Benchmark for C4H10ClF2N (P21/c)

Volume
- calculated, r2SCAN+rVV10: 8.62 Å³/atom
- lab: 9.31 Å³/atom (293 K, diffraction)